Calculated properties

Q: What does PET-OMat-S (machine-learned potential) give for Bi2CN2O2 (P-3m1) (-2.4% biaxial strain in the (10-10) plane)?
A: The energy relative to the unstrained structure is 7.726 meV per atom and the mean in-plane stress σ∥ (positive = tensile) is -3.367 GPa.

Task: estimate the rVV10 result for CS2 (Cmce) (at 2 GPa).
Answer: H − H(P42/mnm) -25.04 meV per atom

Q: What does SCAN give for RaIrNiSe6 (P312) (on the lattice of RaIrPtSe6)?
A: The density of states within about 0.2 eV of the Fermi energy is 0.519 states/eV per atom.

Task: estimate the DFT-PBEsol result for KRbU2O6 (Fm-3m) (+3% uniaxial strain along [111]).
Answer: threshold energy for strong absorption (10 per micrometer) 3.067 eV, 589 nm reflectivity 17.52 %, real part of the complex refractive index at 589 nm 2.439, k (589 nm) 0.002, real part of the complex refractive index at 193 nm 1.803 and k (193 nm) 1.170

Task: estimate the PBEsol+D3 result for LaCdGa2Al4 (P4/mmm).
Answer: atomic volume 19.9 Å³ per atom

Task: estimate the DFT (r2SCAN) result for BaPtTeS6 (P312).
Answer: E_f -0.55 eV atom⁻¹

Q: What does DFT (r2SCAN) give for Hf3VRh4 (I4/mmm) (remark: doubtful)?
A: The K0 is 188 GPa.

Q: What does DFT-PBEsol give for Mn5Pt (Cmmm) (+2.25% shear strain between [001] and [100]) (remark: doubtful: the result may have an error that comes from the set-up or the analysis)?
A: The maximum local spin moment is 2.520 Bohr magnetons.

Q: What does hybrid DFT (HSE06) give for Ca4N2Se (Cmcm) (at 20 GPa)?
A: The calculated min. direct gap is 2.199 eV.

Task: estimate the DD-PBE0 result for Au2CdSiS2Se2 (C2).
Answer: calculated min. direct gap 1.510 eV

Q: What does SevenNet-l3i5 (machine-learned potential) give for V3W3Sb2 (R32)?
A: The lowest q = 0 optical phonon frequency ν_opt (minus sign if imaginary) is 94.91 cm⁻¹.

Q: What does rVV10 give for C5H9NO6S (P-1) (+1.5% uniaxial strain along [001])?
A: The atomic volume is 9.7 Å³ per atom.
Experiment gives unstrained C5H9NO6S (P-1) a volume of 10.08 Å³/atom (295 K, diffraction).

Q: What does DFT-PBEsol give for CaNiSi2 (R-3m)?
A: The density of states within about 0.2 eV of the Fermi energy is 0.299 states/eV per atom, the average band velocity magnitude at EF is 6.860 10⁵ m/s, the energy per atom referenced to the Cmcm structure is 20.62 meV per atom, the Hill-averaged Poisson ratio is 0.258, the aggregate compressional wave velocity VP is 6.529 km/s and the transverse wave speed cT in a polycrystalline solid is 3.731 km/s.

Task: estimate the hybrid DFT (HSE06) result for Co2B (I4/mcm) (-0.5% uniaxial strain along [110]).
Answer: calculated bandgap 0.00 eV
Measurements on unstrained Co2B (I4/mcm) find a band gap of 0 eV (a metal, no gap).

Q: What does DFT-PBEsol give for Hf2Co6C (Fm-3m)?
A: The lowest q = 0 optical phonon frequency ν_opt (minus sign if imaginary) is 99.72 cm⁻¹.

Q: What does PET-MAD-S 1.6 (machine-learned potential) give for wurtzite MgSe (P63mc) (-0.75% uniaxial strain along [1-100])?
A: The atomic volume is 26.3 Å³ per atom.

Q: What does B1WC give for BeTiIrAl (F-43m)?
A: The Hill-averaged Poisson ratio is 0.315, the aggregate compressional wave velocity VP is 5.957 km/s, the transverse wave speed cT in a polycrystalline solid is 3.093 km/s and the Debye temperature from elastic constants is 438.2 K.

Task: estimate the vdW-DF3-opt2 result for RuCuZn2 (Fm-3m) (remark: doubtful: it includes the strain energy of another functional's geometry).
Answer: E_f -0.01 eV atom⁻¹

Q: What does DFT-PBE give for TaCoGe (Pnma)?
A: The E_f is -0.42 eV atom⁻¹.

Task: estimate the DFT (r2SCAN) result for HfZrN2 (C2/m) (+1% biaxial strain in the (001) plane).
Answer: density of states within about 0.4 eV of the Fermi energy 0.306 states/eV per atom, energy relative to the unstrained structure 3.499 meV per atom and mean in-plane stress σ∥ (positive = tensile) 4.941 GPa

Q: What does hybrid DFT (HSE06) give for SrIrRhO6 (P312)?
A: The magnetic moment per atom is 0.22 Bohr magnetons per atom.

Q: What does SCAN give for Co2NiAl (Fm-3m) (+1.6% uniaxial strain along [111])?
A: The atomic volume is 11.0 Å³ per atom.

Task: estimate the SevenNet-0 (machine-learned potential) result for HgB4O7 (Cmcm).
Answer: E_f -2.03 eV atom⁻¹

Task: estimate the PBEsol+DMFT result for Mn5In (Cmmm) (-2% uniaxial strain along [010]).
Answer: maximum long-time d-shell magnetic moment in the paramagnetic phase 3.192 Bohr magnetons and largest instantaneous d-electron local moment 3.420 Bohr magnetons